Calculated properties

With SevenNet-l3i5 (machine-learned potential), we obtain for C1 Hf5 N4 (R-3m) (+1% [0001] uniaxial strain) a mean atomic volume of 11.9 Å³/atom.
With PET-OMat-S (machine-learned potential), we obtain for C2 Hf1 Mo1 O8 (I-4m2) (under 1.5 GPa) a mean atomic volume of 9.4 Å³/atom.
With DFT (PBEsol), we obtain for Br1 Ga1 Mn1 Se2 (P2/m) (remark: not the ground state) a mean atomic volume of 23.5 Å³/atom.
Calculations on Al1 Ta1 (Pm-3m) with DFT-LDA yield a mean atomic volume of 15.9 Å³/atom.
With PET-OMat-S (machine-learned potential), we obtain for 4H-SiC (P63mc) (+2% biaxial strain in the (0001) plane) a mean atomic volume of 10.9 Å³/atom. Experimentally, unstrained SiC (R3m) has a volume of 10.35 Å³/atom (diffraction).
Calculations on ZnO (F-43m) with DFT-LDA yield a mean atomic volume of 11.4 Å³/atom. As measured, ZnO (P63mc) has a volume of 11.80 Å³/atom (diffraction).
With GFN1-xTB (tight binding), we obtain for ordered Ge0.75Si0.25 (P-4m2) a mean atomic volume of 23.7 Å³/atom.
Calculations on S2 Se2 Ti1 Zr1 (P3m1) ((0001) in-plane biaxial strain of -1.5%) with PBE+D3(BJ)-ATM yield a mean atomic volume of 21.0 Å³/atom.
With r²SCAN+rVV10, we obtain for Th1 Zn2 (P6/mmm) a mean atomic volume of 21.1 Å³/atom. In the lab, Th1 Zn2 (P6/mmm) shows a volume of 21.23 Å³/atom (diffraction).
With DFT (PBE), we obtain for CdHgSe2 (P3m1) (-0.5% biaxial strain in the (0001) plane) a mean atomic volume of 30.2 Å³/atom.
Calculations on Fe1 Ni9 Pt2 (P4/mmm) ((110) in-plane biaxial strain of +2%) with CHGNet 0.3.0 (machine-learned potential) yield a mean atomic volume of 12.0 Å³/atom.
With DFT (PBEsol), we obtain for C8 Co1 Mn1 Ta6 (C2/m) ((100) in-plane biaxial strain of +2%) a mean atomic volume of 10.3 Å³/atom.
With PET-MAD-S 1.6 (machine-learned potential), we obtain for Ga1 O6 Sr2 V1 (P4/mmm) a mean atomic volume of 11.5 Å³/atom.
With PET-OMAD-S (machine-learned potential), we obtain for Al3 As2 Sb1 (I-4m2) ((001) in-plane biaxial strain of -2%) a mean atomic volume of 24.3 Å³/atom.
Calculations on As1 Nb3 P2 (C2) ((001) in-plane biaxial strain of -0.8%) with DFT (r2SCAN) yield a mean atomic volume of 16.3 Å³/atom.
With PET-OMat-S (machine-learned potential), we obtain for LaIr3Si2 (P6/mmm) a mean atomic volume of 17.1 Å³/atom.
Calculations on CsHgSb (P63/mmc) with DFT (r2SCAN) yield a mean atomic volume of 40.8 Å³/atom.
Calculations on ordered Sc0.5In0.5N (Pmm2) ((001) in-plane biaxial strain of -0.75%) with DFT (PBEsol) yield a mean atomic volume of 11.8 Å³/atom.
Calculations on ordered Mg0.75Cd0.25Se (P-43m) with DFT (PBE) yield a mean atomic volume of 27.6 Å³/atom.
Calculations on hafnium ditelluride (P-3m1) (under 2 GPa) with r²SCAN+rVV10 yield a mean atomic volume of 29.0 Å³/atom.
Calculations on ordered GaAs0.2Sb0.8 (I-4m2) with MACE-MPA-0 (machine-learned potential) yield a mean atomic volume of 28.6 Å³/atom.
Calculations on monoclinic CoSb2 (P21/c) with DFT (PBEsol) yield a mean atomic volume of 19.5 Å³/atom.
Calculations on Hg4 S2 Se1 Te1 (Cm) with revPBE yield a mean atomic volume of 29.8 Å³/atom.
Calculations on K2Co2Si2O7 (P-31m) with PBE+U yield a mean atomic volume of 11.7 Å³/atom.